Simulation summary

fluorite-type cobalt disilicide in Fm-3m | r2SCAN+rVV10 | average volume per atom: 12.5 Å³ per atom; vs measured: volume 12.87 Å³/atom (diffraction)
CuSn2Sr in Cmcm | DFT-r2SCAN | average volume per atom: 25.5 Å³ per atom; vs measured: volume 25.24 Å³/atom (diffraction)
Pt15Sc16WO56 in R-3m | DFT-r2SCAN | average volume per atom: 10.9 Å³ per atom
Ba16BiN8O24P7 in Cm | r2SCANh | average volume per atom: 16.5 Å³ per atom
GaAlN2 in Pna21 | DFT-HSE06 | average volume per atom: 10.9 Å³ per atom
BiCsMgSe3 in P21/m | r2SCAN+rVV10 | average volume per atom: 33.8 Å³ per atom
Ac2InTe in R-3m | r2SCAN+rVV10 | average volume per atom: 38.6 Å³ per atom
Ca14HgO16Zn in P4/mmm | DFT-HSE06 | average volume per atom: 13.6 Å³ per atom
Heusler Au2InZr in Fm-3m | DFT-r2SCAN | average volume per atom: 19.4 Å³ per atom; vs measured: volume 19.05 Å³/atom (diffraction)
copper in Fm-3m | r2SCAN+rVV10 | average volume per atom: 11.3 Å³ per atom; vs measured: volume 11.81 Å³/atom (diffraction)
LiCaBi in Pnma | r2SCAN+rVV10 | average volume per atom: 25.6 Å³ per atom
smithite (AgAsS2) in C2/c | r2SCAN+rVV10 | average volume per atom: 20.7 Å³ per atom; vs measured: volume 20.81 Å³/atom (diffraction)
sodium antimonite in Pbca | DFT-r2SCAN | average volume per atom: 18.4 Å³ per atom
CsO8TbW2 in C2/c | DFT-r2SCAN | average volume per atom: 13.8 Å³ per atom
Ba3SrTi4O12 in R3m, no spin | r2SCANh | average volume per atom: 12.7 Å³ per atom
CuGa2Lu in Cmcm | DFT-r2SCAN | average volume per atom: 16.8 Å³ per atom